r2SCAN+rVV10 gives KNaMg2Si4O10F2 (C2/m) an average volume per atom of 11.9 Å³ per atom. In experiments on it, the volume is 12.02 Å³/atom (diffraction).
HSE06 predicts that Cd<sub>2</sub>OS (P3m1) (under an applied pressure of 1.5 GPa) has an average volume per atom of 20.2 Å³ per atom.
SevenNet-0 (machine-learned potential) gives Pd3Au (I4/mmm) (at 4 GPa) an average volume per atom of 15.7 Å³ per atom.
LDA gives AlNiRuTi (F-43m) an average volume per atom of 12.8 Å³ per atom.
optPBE-vdW gives NbRu<sub>6</sub>Si<sub>4</sub>W (I4/mmm) (under an applied pressure of 2 GPa) an average volume per atom of 13.6 Å³ per atom.
PBEsol predicts that CdIn<sub>2</sub>SSe<sub>2</sub>Te (P1) has an average volume per atom of 29.1 Å³ per atom.
PBEsol predicts that Cd2SrS3 (Immm) has an average volume per atom of 21.9 Å³ per atom.
r²SCAN predicts that GaRhTiW (Imm2) has an average volume per atom of 14.8 Å³ per atom.
HSE12 gives AgCuHgSiTe<sub>4</sub> (I-4) an average volume per atom of 29.7 Å³ per atom.
PET-OMAD-S (machine-learned potential) predicts that Ca2La2Ru (P4/mmm) has an average volume per atom of 34.4 Å³ per atom.
optB88-vdW predicts that CCo<sub>2</sub>RuSc (P4/mmm) ((001)-plane biaxial strain: +1%) has an average volume per atom of 12.1 Å³ per atom.
PET-MAD-S 1.6+D3(BJ) (machine-learned potential) predicts that 4H-zinc sulfide (uniaxially strained by +0.5% along [0001]) has an average volume per atom of 19.3 Å³ per atom. In the lab, unstrained ZnS (4-layer polytype, P63mc) shows a volume of 19.81 Å³/atom (diffraction).
r2SCAN+SOC predicts that GeMg<sub>3</sub>N<sub>3</sub> (R-3) has an average volume per atom of 13.3 Å³ per atom.
CHGNet 0.3.0 (machine-learned potential) predicts that KLiCu2Br4 (I222) (+1% uniaxial strain along [010]) has an average volume per atom of 28.3 Å³ per atom.
HSEsol+SOC predicts that BaCaGa (P4/nmm) has an average volume per atom of 35.3 Å³ per atom.
SevenNet-0 (machine-learned potential) gives CaGaPt<sub>2</sub>Sr (Imm2) an average volume per atom of 22.8 Å³ per atom.